First-principles data

Calculations on cubic PbTiO₃ with PW91 yield a cell volume per atom of 12.5 A^3/atom. In experiments on PbTiO3 (P4mm), the volume is 12.68 Å³/atom (298 K, diffraction).
Calculations on TaMoS₃Se (space group P3m1, No. 156) with PBE+D3(BJ) yield a cell volume per atom of 18.7 A^3/atom.
Calculations on WPCl (space group P-6m2, No. 187) with PBE+D3(BJ) yield a cell volume per atom of 16.9 A^3/atom.
With revPBE, we obtain for Ga₂AlN₃ (space group P3m1, No. 156) a cell volume per atom of 11.9 A^3/atom.
Calculations on Zn₃Hg₃Se₂Te₄ (space group P3m1, No. 156) with Stillinger-Weber (force field) yield a cell volume per atom of 28.7 A^3/atom.
Calculations on Y₂O₃ (space group Pbcn, No. 60) with DFT (PBE) yield a cell volume per atom of 14.3 A^3/atom. Measurements on Y2O3 (Ia-3) find a volume of 14.81 Å³/atom (diffraction).
With rVV10, we obtain for Ge₂InSbTe₅ (space group P3m1, No. 156) (+0.8% uniaxial strain parallel to [1-100]) a cell volume per atom of 31.6 A^3/atom.
With SevenNet-0 (machine-learned potential), we obtain for Ga₃AlN₄ (space group Cm, No. 8) (+3% uniaxial strain parallel to [001]) a cell volume per atom of 11.6 A^3/atom.
Calculations on Li₄In₃GaSe₈ (space group R3m, No. 160) (+1% (0001) biaxial strain) with DFT (PBE) yield a cell volume per atom of 26.7 A^3/atom.
With PBE+D3(BJ), we obtain for WTiS2Se2 (space group P-6m2) a cell volume per atom of 19.0 A^3/atom.
With MACE-MPA-0 (machine-learned potential), we obtain for BaGaSnH (space group P3m1, No. 156) a cell volume per atom of 24.3 A^3/atom.
Calculations on Mg₄CuO₅ (space group I4/mmm, No. 139) (-2% (001) biaxial strain) with PET-OMat-S (machine-learned potential) yield a cell volume per atom of 9.5 A^3/atom.
Calculations on Ta₃W₂Ru₅ (space group P2/m, No. 10) (+1% (001) biaxial strain) with MACE-MPA-0 (machine-learned potential) yield a cell volume per atom of 15.8 A^3/atom.
Calculations on gamma-TiCu with EAM (force field) yield a cell volume per atom of 14.8 A^3/atom. As measured, TiCu (P4/nmm) has a volume of 14.22 Å³/atom (diffraction).
Calculations on TiReS₃Se (space group P3m1, No. 156) with DFT-LDA yield a cell volume per atom of 17.7 A^3/atom.
With DFT (PBE), we obtain for SiC (space group Imm2, No. 44) a cell volume per atom of 10.8 A^3/atom. As measured, SiC (R3m) has a volume of 10.34 Å³/atom (diffraction).